PBEsol gives orthorhombic triiron boride (Fe3B) in Cmcm a magnetic moment per atom of 1.34 μB/atom.
PBEsol gives tetragonal Fe2CoNi in P4/mmm (external pressure of 7.5 GPa) a magnetic moment per atom of 1.92 μB/atom.
r2SCAN gives trigonal PtNi2 in P-3m1 a magnetic moment per atom of 0.60 μB/atom.
r2SCAN gives monoclinic Nb4VCr2N7 in C2/m a magnetic moment per atom of 0.46 μB/atom.
WC gives GdRu2 in Fd-3m (+2.4% biaxial strain in the (001) plane) a magnetic moment per atom of 2.23 μB/atom. Measurements on unstrained GdRu2 (C14, P63/mmc) find a saturation moment per atom of 2.12 μB.
PBEsol predicts that rhombohedral LiMnF3 in R-3 (biaxially strained by -1.5% in the (11-20) plane) has a magnetic moment per atom of 0.00 μB/atom.
LDA gives Sr2TiMnO6 in Fm-3m (+2.4% biaxial strain in the (001) plane) a magnetic moment per atom of 0.30 μB/atom.
LAK predicts that orthorhombic chromium niobate (CrNbO4) in Cmmm (in the unit cell of TiNbO4) has a magnetic moment per atom of 0.50 μB/atom.
rSCAN predicts that cubic NiFe in Pm-3m has a magnetic moment per atom of 1.91 μB/atom. Experimentally, Fe0.5Ni0.5 (alloy, Fm-3m) has a saturation moment per atom of 1.65 μB (magnetisation).
PBE+U gives monoclinic MnZn2VF10 in P21/c a magnetic moment per atom of 0.43 μB/atom.
PBE predicts that TiCoGe in P-62m has a magnetic moment per atom of 0.00 μB/atom.
PBE gives cubic TiAg3 in Pm-3m a magnetic moment per atom of 0.54 μB/atom.